ferroelectric LiTaO3 (R3c), Ti on Ta's site by the study of a defect (r2SCAN, against HSE06's band edges) => defect formation energy for a midgap Fermi level, minimized over the allowed atomic chemical potentials 0.32 eV
In4HfSe8 (R3m) by r2SCAN+rVV10 => modulus of rigidity 19 GPa, modulus of elasticity in tension 51 GPa
Pt5 Ta1 Ti2 (P4/mmm, tetragonal) by r²SCAN => average volume per atom 15.5 A^3/atom
Al1 Fe1 Nb6 (Pm-3, cubic) by r²SCAN => D_calc 7.83 g/cm³, ΔE vs. competing phases 27 meV atom⁻¹, cohesive energy of the solid 5.97 eV/atom, density of states at the Fermi level 0.76 per eV per atom
Li2Zn5Si5O16 (P1), (001) surface by r2SCAN+U => surface energy γ 1.01 J m-2
Ag1 As2 Tb1 (Pnma, orthorhombic) by r2SCAN+rVV10 => average volume per atom 20.3 A^3/atom
γ-ZrNiH3, (010)-oriented surface, non-spin-polarized by r²SCAN => work function 3.10 eV
high-pressure clinoenstatite (MgSiO3) (C2/c) by r²SCAN => average volume per atom 10.1 A^3/atom [expt.: MgSiO3 (Pbca): volume 10.42 Å³/atom (diffraction)]
Ba1 Cl5 Gd1 (C2/c, monoclinic) by r2SCAN+U, at the ground state's structure => estimated depth of the Ce³⁺ 5d level below the conduction band edge 0.71 eV
Mg1 N5 Ti4 (I4/m, tetragonal) by r²SCAN => area-weighted mean surface energy from the Wulff construction 1.44 J m-2, equilibrium morphology flatness 1.01, elongation of the Wulff shape 1, sphericity Ψ of the equilibrium particle shape 0.81, E_form (5 nm NP) -1.683 eV/atom
Mo1 N2 Ti1 (Pmmn, orthorhombic), (001)-oriented surface by r²SCAN => work function 3.68 eV
Ca6 N2 Te3 (R-3c, rhombohedral) by r2SCAN+rVV10 => bulk elastic modulus 52 GPa
tetragonal Cr5Si3 by r²SCAN => modulus of rigidity 124 GPa, modulus of elasticity in tension 287 GPa
As4 Be1 Ge2 Zn1 (I-4, tetragonal) by r²SCAN => computed direct band gap 1.18 eV
chalcopyrite CuGaS2 (I-42d, tetragonal), non-spin-polarized by r²SCAN => E_f -0.71 eV/atom
Sc3Te2Se (C2/m) by r2SCAN+rVV10 => elongation of the Wulff shape 1.01, equilibrium morphology flatness 1, fractional area of the dominant set of symmetry-equivalent faces on the Wulff polyhedron 61 %, area-weighted mean surface energy from the Wulff construction 0.662 J m-2, E_form (5 nm NP) -1.344 eV/atom
Cu1 Mn1 Ni1 O4 (P4322, tetragonal), (211)-oriented surface by r2SCAN+U (remark: may be polar) => surface energy γ 1.40 J m-2
K3 S3 Ti1 (C2/m, monoclinic) by r²SCAN => magnetization M 0.00 μB per atom
Ge3 Sb1 Te5 Tl1 (R3m, rhombohedral) by r2SCAN+rVV10 => bulk elastic modulus 38 GPa
ordered Mg0.75Zn0.25O (Pm-3m, cubic) by G0W0 with spin-orbit coupling => computed energy band gap 5.14 eV
B4 Co2 Ta1 (Immm, orthorhombic), (112)-oriented surface by r²SCAN => r2SCAN E_ads(H2O, molecular) -0.98 eV
Li1 Sb1 Sr1 (Pnma, orthorhombic), neutral Sr vacancy defect (VSr), at the Sr-rich extreme by r²SCAN => ΔEf 3.23 eV
Ba5 Ga4 Se10 (Fmm2, orthorhombic) by r²SCAN => modulus of rigidity 20 GPa, modulus of elasticity in tension 51 GPa
Ti2NbC3 (Pnma) by GGA-PBEsol => D_calc 6.04 g/cm³, ΔE vs. competing phases 0 meV atom⁻¹, density of states at the Fermi level 0.28 per eV per atom